Simulation summary

SevenNet-l3i5+D3(BJ) (machine-learned potential) predicts that cubic perovskite KMgF3 ((110) biaxial strain, ε = +0.5%) has a mean atomic volume of 13.0 Å³/atom. In the lab, unstrained KMgF3 (Pm-3m) shows a volume of 12.67 Å³/atom (diffraction). PBE+D3(BJ) gives CaCdCl4 (P2/m) a mean atomic volume of 26.3 Å³/atom. PBE gives HfNb2CN2 (I4mm) (lattice fixed to that of TiNb2CN2) an electronic density of states near the Fermi level (within about 0.2 eV) of 0.313 states/eV per atom, an orientationally averaged unscreened plasma frequency of 7.560 eV, an ab-plane unscreened plasma frequency of 9.046 eV, a ⟨ρλ⟩ (orientational average) of 7.525 10⁻¹⁶ Ω m² and a basal-plane ρλ of 5.397 10⁻¹⁶ Ω m². SevenNet-l3i5+D3(BJ) (machine-learned potential) predicts that Rb2KAlF6 (Fm-3m) has a formation enthalpy of -3.30 eV per atom.